{"formula": "HfZrO4", "sg": "Pc", "case": "+1.5% uniaxial strain along [001]", "xc": "HSE06@PBE", "calculated energy band gap [eV]": 5.7}
{"formula": "Sb2Se2Te", "sg": "R-3m, no. 166", "xc": "DFT-LDA", "remark": "doubtful: the gap is so narrow that the bands may be crossed or inverted", "calculated energy band gap [eV]": 0.1}
{"formula": "AsBi2Te3", "sg": "P-3m1, no. 164", "xc": "rev-vdW-DF2", "calculated energy band gap [eV]": 0.0}
{"formula": "PbSe2Sn", "sg": "R-3m, no. 166", "xc": "WC", "calculated energy band gap [eV]": 0.0}
{"formula": "AlGaIn2O6", "sg": "Cm, no. 8", "case": "+2.25% shear, axes [100] and [010]", "xc": "DFT (PBEsol)", "calculated energy band gap [eV]": 2.0}
{"formula": "CdPb2SeTe2", "sg": "P-3m1, no. 164", "xc": "r²SCAN+SOC", "calculated energy band gap [eV]": 0.2}
{"formula": "InN", "sg": "F-43m", "case": "at 3 GPa", "xc": "HSE03", "calculated energy band gap [eV]": 0.3, "experiment": "InN (zincblende, F-43m) at ambient pressure: band gap 0.61 eV (direct)"}
{"formula": "HfTi2TaSi4", "sg": "Pmmm", "xc": "RPBE", "calculated energy band gap [eV]": 0.0}
{"formula": "MnPTe3", "case": "2D sheet, isotropic in-plane strain of -3%", "xc": "DFT (PBEsol)", "calculated energy band gap [eV]": 0.0}
{"formula": "In2TeO", "sg": "R-3m", "xc": "r2SCAN meta-GGA", "calculated energy band gap [eV]": 0.0}
{"formula": "O6PbSnSrTi", "sg": "I-4, no. 82", "xc": "DFT-LDA", "calculated energy band gap [eV]": 2.8}
{"formula": "Ag2GaInSe4", "sg": "I-4, no. 82", "case": "under biaxial strain of +2.4% in the (110) plane", "xc": "revPBE+D3", "calculated energy band gap [eV]": 0.3, "experiment": "unstrained AgGa0.5In0.5Se2 (alloy, I-42d): band gap 1.4 eV (optical transmission edge)"}
{"formula": "CsCl-type CsI", "sg": "Pm-3m, no. 221", "xc": "HSE06@PBE", "calculated energy band gap [eV]": 4.6, "experiment": "band gap 6.4 eV (B2 (CsCl type), at zero pressure)"}
{"formula": "Co4HfSi4Zr", "sg": "C2/m, no. 12", "case": "+1.5% equibiaxial strain in (100), other strain components zero", "xc": "DFT (PBE)", "calculated energy band gap [eV]": 0.0}
{"formula": "InAlO3", "sg": "R3c", "case": "+2% biaxial strain in the (0001) plane, other dimensions held", "xc": "HSE06@PBE", "calculated energy band gap [eV]": 3.5}
{"formula": "α-N4Si3", "case": "under biaxial strain of -1.5% in the (0001) plane", "xc": "GFN1-xTB (tight binding)", "calculated energy band gap [eV]": 5.4, "experiment": "unstrained N4Si3 (P31c): optical gap 5.6 eV (powder, diffuse reflectance edge)"}